Ca5OSe4 [I4/mmm], at 4 GPa by PET-OMat-S+D3(BJ) (machine-learned potential) → atomic volume 21.9 A^3/atom
CsCl-type MgPd [Pm$\bar{3}$m] by GGA-PBE → atomic volume 16.2 A^3/atom; vs lab value: volume 15.78 Å³/atom (diffraction)